CdI2-type vanadium ditelluride, +6.75% shear deformation between [1-100] and [11-20]
functional: rVV10
net spin moment: 0.4 μ_B/atom

rhombohedral Y3ScO6 [R-3, No. 148]
functional: HISS
calculated direct band gap: 7.037 eV

hexagonal SrHSI [P6_3mc, No. 186]
functional: PET-OMat-S (machine-learned potential)
remark: without LO-TO splitting
ω_max(Γ): 2625 cm^-1

tetragonal Sr2ScO4 [I4/mmm, No. 139]
functional: r2SCAN
E_f: -3.0 eV atom⁻¹

NbRh [P4/mmm], +0.8% biaxial strain in the (100) plane
functional: SevenNet-l3i5 (machine-learned potential)
atomic volume: 16 Å³ per atom
measured: unstrained NbRh (P4/mmm): volume 15.38 Å³/atom (diffraction)

tetragonal Ti2IrNiCu2Al2 [P-4m2, No. 115]
functional: r2SCAN
calculated band-gap energy: 0.0 eV

rhombohedral Na2NiO2 [R-3m, No. 166]
functional: PBEsol
net spin moment: 0.3 μ_B/atom

Mg2ZnCdPt2O8 [Imm2], -1% uniaxial strain along [010]
functional: PBEsol
remark: doubtful
low-frequency dielectric constant: 10

orthorhombic Ge3Si7 [Imm2, No. 44], -0.5% strain applied along the [010] axis
functional: r2SCAN+rVV10
atomic volume: 21 Å³ per atom

monoclinic MgCu2SnTeSe3 [Cm, No. 8]
functional: PBEsol
G_Hill: 19.57 GPa
Young's modulus (Voigt–Reuss–Hill average): 52.69 GPa
Poisson's ratio (Hill): 0.346
longitudinal wave speed c_L in a polycrystal: 3.969 km s⁻¹
aggregate shear-wave velocity V_S: 1.925 km s⁻¹
Debye characteristic temperature from elastic data: 220.4 K

tetragonal Zr3NbPd2 [P4/mmm, No. 123]
functional: LDA
remark: doubtful: it includes the strain energy of another functional's geometry
E_f: -0.4 eV atom⁻¹

cubic Hf4PdPt3Ge4 [P-43m, No. 215]
functional: HSE06
density ρ: 12.25 g cm⁻³
mean NN distance: 2.648 Å
a: 6.126 Å
average Hf-site bond length (4 nearest neighbors): 2.652 Å